First-principles data

Within MACE-MPA-0 (machine-learned potential), geikielite (TiMgO$_3$) (space group R$\bar{3}$, no. 148) is found to have an atomic volume of 10.6 Å³ per atom. Measurements on TiMgO3 (R-3) find a volume of 10.26 Å³/atom (diffraction).
Within PBE, Ta$_2$ScLuO$_8$ (space group Cm, no. 8) (under uniaxial strain of -3% in the [100] direction) is found to have an atomic volume of 14.4 Å³ per atom.
Within GFN1-xTB (tight binding), WNbS$_2$Se$_2$ (space group Pm, no. 6) (under uniaxial strain of +0.75% in the [010] direction) is found to have an atomic volume of 17.5 Å³ per atom.
SrScB4C4 (space group P4/m) was studied in PET-OMAD-S (machine-learned potential), where its atomic volume equals 10.1 Å³ per atom.
Within PBE, HfZr2SiS8 (space group P-4m2) is found to have an atomic volume of 20.3 Å³ per atom.
Within PET-OMAD-S (machine-learned potential), Zn$_3$Mg$_3$SSe$_5$ (space group Cm, no. 8) ((001) in-plane biaxial strain of +2.25%) is found to have an atomic volume of 24.3 Å³ per atom.
Within PET-OMAD-S (machine-learned potential), Sn3SSeTe (space group Cm, #8) is found to have an atomic volume of 27.5 Å³ per atom.
Within PBEsol, C14 Laves phase Fe$_2$Ti is found to have an atomic volume of 11.9 Å³ per atom. As measured, it has a volume of 13.00 Å³/atom (diffraction).
Cs$_2$TeSe$_2$ (space group Cmc2$_1$, no. 36) (under uniaxial strain of +0.8% in the [010] direction) was studied in PBE, where its atomic volume equals 41.3 Å³ per atom.
Within PBEsol, ordered Cd$_{0.5}$Zn$_{0.5}$S$_{0.5}$Se$_{0.5}$ (space group R3m, no. 160) is found to have an atomic volume of 23.4 Å³ per atom.
Within PBE, benitoite-type ZrBaSi$_3$O$_9$ ((0001) in-plane biaxial strain of -1.5%) is found to have an atomic volume of 14.4 Å³ per atom.
Within PBE, MnSe (space group Fm$\bar{3}$m, no. 225) (remark: not the ground state) is found to have an atomic volume of 19.3 Å³ per atom. Experimentally, it has a volume of 20.66 Å³/atom (diffraction).
Within PBEsol, tetragonal BaTiO3 (space group P4mm) (-2.4% uniaxial strain along [110]) is found to have an atomic volume of 12.7 Å³ per atom. In experiments on unstrained BaTiO3 (P4mm), the volume is 12.85 Å³/atom (diffraction).
Al$_2$GaPAs$_2$ (space group P3m1, no. 156) (under uniaxial strain of -1% in the [0001] direction) was studied in GFN1-xTB (tight binding), where its atomic volume equals 22.0 Å³ per atom.
CSi$_2$ (space group C2/m, no. 12) was studied in r2SCAN, where its atomic volume equals 11.7 Å³ per atom.
Within r²SCAN+D3(BJ), HfZr2SnTe8 (space group Cm) is found to have an atomic volume of 31.3 Å³ per atom.
Within PBEsol, cubic NbN (at 4.5 GPa) is found to have an atomic volume of 10.4 Å³ per atom. As measured, NbN (Fm-3m) at ambient pressure has a volume of 10.47 Å³/atom (diffraction).
spinel Al$_2$CdO$_4$ (under uniaxial strain of -0.8% in the [001] direction) was studied in LDA, where its atomic volume equals 10.3 Å³ per atom.
Ga$_5$CoSc (space group P4/mmm, no. 123) was studied in PBE, where its atomic volume equals 16.3 Å³ per atom.
In3GaTe4 (space group I422) was studied in LDA, where its atomic volume equals 29.2 Å³ per atom.
Within PBEsol, Mg$_3$Si$_2$GeSb$_6$ (space group P31m, no. 157) is found to have an atomic volume of 30.8 Å³ per atom.
Within PBEsol, cubic perovskite BaRuO3 (space group Pm-3m) (at 4 GPa) is found to have an atomic volume of 12.3 Å³ per atom. Experimentally, BaRuO3 (R-3m) at ambient pressure has a volume of 13.78 Å³/atom (diffraction).
Within PBEsol, Ni$_3$Pd (space group Fm$\bar{3}$m, no. 225) is found to have an atomic volume of 11.7 Å³ per atom.
Within PBEsol, Mo$_2$VCsO$_8$ (space group P$\bar{3}$m1, no. 164) is found to have an atomic volume of 18.4 Å³ per atom. When Mo2VCsO8 (P-3m1) is measured, the volume is 18.45 Å³/atom (diffraction).